Compound & Symmetry & System & Functional & Result & expt. \\
\hline
BaAu2Se2 & I4/mmm & - & DFT (PBE) & ΔHf -0.67 eV per atom & - \\
ilmenite-type ZnGeO3 & R-3 & -1% biaxial strain in the (10-10) plane & DFT (PBE) & cell volume per atom 10.2 Å³/atom & - \\
CdZnSn2O6 & R3 & (10-10) in-plane biaxial strain of -0.75% & PBE0@PBE & calculated minimum direct energy gap 3.914 eV & - \\
stishovite (SiO2) & P42/mnm & +0.75% shear strain between [110] and [001] & HSE06@PBE & calculated minimum direct energy gap 7.516 eV & unstrained SiO2 (P42/mnm): optical gap 8.75 eV (single crystal, 290 K, optical absorption threshold) \\
Sc2InAlN4 & P4/mmm & -0.5% uniaxial deformation along [001] & DFT (PBEsol) & cell length a 3.148 Å; lattice parameter c 8.851 Å; crystal density 5.449 g/cm3; average distance from each atom to its closest neighbor 2.100 Å; shortest bond length from In to its first coordination sphere 2.226 Å; longest In bond length in the first coordination shell 2.406 Å & - \\
ordered ZnS0.4Te0.6 & R3m & -2.25% uniaxial deformation along [1-100] & DFT (PBEsol) & average lateral strain 0.656 % & - \\
MgCd4Se3Te2 & R3m & - & SCAN & electron effective mass 0.11 m₀ & - \\
ordered Ge0.875Si0.125 & C2/m & (001) in-plane biaxial strain of +0.5% & HSE06@PBE & calculated minimum direct energy gap 0.755 eV & - \\
6H-SiC & - & - & AM05 & cell volume per atom 10.4 Å³/atom & volume 10.36 Å³/atom (6-layer polytype, diffraction) \\
Sr2TiNbO6 & P4/mmm & (001) in-plane biaxial strain of -1% & RPBE & E_strained − E_unstrained 3.016 meV per atom; direction-averaged in-plane stress σip (positive for tension) -3.704 GPa & - \\
Sn3Ge2 & P4/mbm & -0.5% uniaxial strain along [110] & r2SCAN meta-GGA & near-Fermi-level density of states (DOS, window half-width ≈ 0.2 eV) 0.430 states/eV per atom; E_strained − E_unstrained -0.023 meV per atom; uniaxial tensile stress (negative in compression) -0.037 GPa & - \\
Li8GeO6 & P63cm & +1.5% uniaxial strain along [1-100] & DFT-LDA & cell length a 5.441 Å; lattice parameter c 10.47 Å; crystal density 2.799 g/cm3; average distance from each atom to its closest neighbor 1.852 Å; shortest bond length from O to its first coordination sphere 1.744 Å; longest O bond length in the first coordination shell 2.207 Å & unstrained Li8GeO6 (P63cm): a = 5.501, c = 10.722 Å (diffraction) \\